DFT results

Crystal, Symmetry, System, Theory, Remark, Theoretical electronic band gap [eV], experiment
zinc-blende gallium monophosphide, F4̄3m, -, PBE, -, 1.56, band gap 2.24 eV (p-type)
GaAlO3, R3, -, HSE06@PBE, -, 5.44, "GaAlO3 (alloy, R-3c): band gap 6.45 eV (film, XPS energy-loss onset)"
AgInI₄ (silver indium iodide), R3̄m, -, PBE+D3(BJ), -, 0.00, -
rhombohedral tetraaluminium tricarbide, -, -1.5% (0001) biaxial strain, PBEsol, -, 1.20, unstrained Al4C3 (R-3m): band gap 3.0 eV (approximate value)
Al₃P₂As, P3m1, -, GW (G₀W₀@LDA), -, 1.85, -
Al2NP, P3m1, -, HSE06, -, 0.21, -
Zr₃VC₄ (zirconium vanadium carbide), Pm3̄m, -1% (110) biaxial strain, LDA, -, 0.00, -
SnPtS4, P-3m1, -, HSE03, -, 1.06, -
CaCO3, Pnma, -, SCAN, -, 5.44, -
Ga4As3Bi, Pmm2, +1.5% biaxial strain in the (001) plane, RPBE, -, 0.00, -
NaInBr₄ (sodium indium bromide), P3m1, -1% [112̄0] uniaxial strain, LDA (VWN), doubtful: the gap is so narrow that the bands may be crossed or inverted, 0.04, -
hexagonal iron monogermanide, P6/mmm, magnetic ordering: ferromagnetic, revTPSS, -, 0.00, "FeGe (hexagonal kagome (CoSn type), P6/mmm): band gap 0 eV (metallic, no gap)"
Li₈HfO₆ (lithium hafnium oxide), R3̄, -, TASK, -, 7.01, -
Sn₂SO₅, C2/m, lattice parameters set to Pb₂SO₅ values, SCAN, -, 3.03, -
Cd3MgSe3Te, P3m1, +1.5% uniaxial strain along [11-20], RPBE, -, 0.84, -
MgLiF₃ (magnesium lithium fluoride), Pm3̄m, -, LDA (VWN), -, 5.76, -
W₂Mo₂S₃Se₅, P3m1, "+1.6% equibiaxial strain in (0001), other strain components zero", GLLB-SC, -, 0.52, -
BeTeO₄, I4̄, sheared by +5.4% between the [100] and [001] axes, r²SCAN, -, 3.45, -
intermetallic Cr₂Tl, I4/mmm, -3% (001) biaxial strain, r²SCAN, -, 0.00, -
WMoSe4, P-6m2, "+3.6% biaxial strain in the (0001) plane, other dimensions held", GW (G₀W₀@PBE), -, 1.00, "Mo0.5W0.5Se2 (monolayer, P63/mmc): optical gap 1.57 eV (monolayer, 300 K, photoluminescence)"
cesium hexaiodozirconate, Fm3̄m, -, HSE06, -, 2.64, -
Hf₂ZrGeO₈, Amm2, -, PBEsol, -, 2.62, -
low cristobalite (silicon(IV) oxide), -, -, PBE, -, 6.72, "SiO2 (amorphous, fused silica): band gap 9.0 eV (298 K)"
diamond cubic Si, Fd-3m, -, GW (G₀W₀@LDA), -, 1.18, band gap 1.1 eV (diamond cubic)
hafnium germanate, P4̄m2, -, HSE03, -, 2.31, -
PdCo3, P4/mmm, -, SCAN, -, 0.00, -
Ga₂AlAs₃ (gallium aluminum arsenide), Cc, -, HSE06@PBE, -, 1.78, -
SbBiSe₂Te, -, 2D sheet, WC, -, 0.78, -
Ba₂HfRuO₆ (barium hafnium ruthenium oxide), P4/mmm, +1.6% (001) biaxial strain, LDA, not the ground state, 0.00, -
PdPtCo2O4, C2/m, +1% uniaxial strain along [001], PBE, -, 0.00, -
Pb₂SSe, R3̄m, -, HSE06@PBE, -, 0.61, "PbS0.5Se0.5 (alloy, Fm-3m): band gap 0.33 eV (300 K)"
aluminum trichloride, C2/m, -2% (001) biaxial strain, HSE06, -, 6.57, -